At the HSE06 level, ordered Sn₀.₅Si₀.₅HfO₄ (Immm, #71) (in the unit cell of SnGe₂SiO₈) shows a computed direct band gap of 4.294 eV.
At the rVV10 level, TeICl (P1, #1) shows a min. optical phonon freq. at Γ (imag. as negative) of 24.15 1/cm.
At the HSE06 level, Zr2WGe2Si4 (C222) (on the lattice of Ta2WGe2Si4) shows a N(E) within ~0.2 eV of E_F of 0.185 states/eV per atom.
At the r2SCAN level, Mg3Te2S (Cc) shows a minimum first-shell distance around Te of 2.776 Å and a maximum first-shell bond length around tellurium of 2.810 Å.
Experimentally, AgGaO2 (Pna21) has a band gap of 2.2 eV (powder). At the SCAN+rVV10 level, AgGaO2 (I-42d) shows a computed direct band gap of 0.357 eV.
At the PBEsol level, ordered ZnAl₁.₅In₀.₅O₄ (R-3m, #166) shows an average ε_∞ of 3.814, a zero-frequency electronic refractive index (directional average) of 1.953 and a linear birefringence (e-ray index minus o-ray index) of 0.085.
According to MN15, ordered Ca₂Al₀.₅Ga₁.₅O₅ (Fmm2, #42) has a computed band gap of 6.20 eV.
At the rVV10 level, Bi₂OS₂ (P4/nmm, #129) ((001)-plane biaxial strain: +2%) (remark: without LO-TO splitting) shows a maximum zone-center phonon frequency (no LO-TO splitting) of 431 1/cm.
According to PBEsol, SrPbSn2O6 (R3) has a bulk modulus of 104 GPa.
According to r2SCAN, BaO (P6₃/m, #176) has an energy difference ΔE vs. the rock salt (B1) structure of 152.5 meV per atom.
At the PBEsol level, LuYTl2Te3S (Pm) shows a directionally averaged hole effective mass (harmonic mean) of 0.241 m_e, a polycrystalline shear modulus in the Voigt-Reuss-Hill approximation of 21.64 GPa, an E_VRH of 53.65 GPa, a ν_H of 0.239 and a longitudinal wave velocity of the polycrystalline aggregate of 2.930 km/s.
At the LDA level, Pb₃SSe₂ (P-3m1, #164) shows a min. optical phonon freq. at Γ (imag. as negative) of 43.94 1/cm.
At the PET-OMAD-S (machine-learned potential) level, ordered Sr₀.₅Ca₀.₅HfN₂ (P4mm, #99) ((001)-plane biaxial strain: -0.8%) shows a mean atomic volume of 15.7 A^3/atom.
According to mBEEF, Al₃CaGe (Cm, #8) (in the unit cell of CaGa₃Ge) has a computed band gap of 0.00 eV.
According to r2SCAN, Rb₂SeBr₄ (I4/mmm, #139) ((110)-plane biaxial strain: +1%) has a static dielectric constant κ of 6.6.
According to PET-OMAD-S (machine-learned potential), Ta₂Hf₂C₃N (Pmmm, #47) (remark: without LO-TO splitting) has a maximum zone-center phonon frequency (no LO-TO splitting) of 688 1/cm.
At the MACE-MPA-0 (machine-learned potential) level, In₄O₅Te (C2/m, #12) shows a heat of formation of -1.15 eV per atom.
According to BEEF-vdW, NbRh2Hg (I4/mmm) (-2% biaxial strain in the (001) plane) has a N(E) within ~0.2 eV of E_F of 0.470 states/eV per atom, a Fermi-surface average of v_F of 5.373 10⁵ m/s, an E_strain of 8.473 meV per atom and an average in-plane stress (σ_xx + σ_yy)/2 (tensile > 0) of -4.047 GPa.
According to PET-MAD-S 1.6 (machine-learned potential), ordered Cd₀.₂₅Hg₀.₇₅Se₀.₇₅Te₀.₂₅ (R3m, #160) (remark: without LO-TO splitting) has a maximum zone-center phonon frequency (no LO-TO splitting) of 169 1/cm.
According to LDA, AlInZnSeTe₃ (P1, #1) has a computed direct band gap of 1.130 eV.
At the r2SCAN+rVV10 level, Ag2CoSnS4 (I-42m) (remark: not the ground state) shows a largest local spin magnetic moment μ_spin of 2.366 μB.
According to GW (G0W0 from PBEsol), Cd₃ZnMg₂Se₄Te₂ (P1, #1) has a computed band gap of 2.02 eV.
According to PBEsol, wurtzite MgS (P6₃mc, #186) has a computed band gap of 3.31 eV.
When CrTe2 (P-3m1) is measured, the saturation moment per atom is 0.5667 μB. At the WC level, CrTe2 (Pa-3) shows a net magnetic moment μ of 0.92 μB/atom.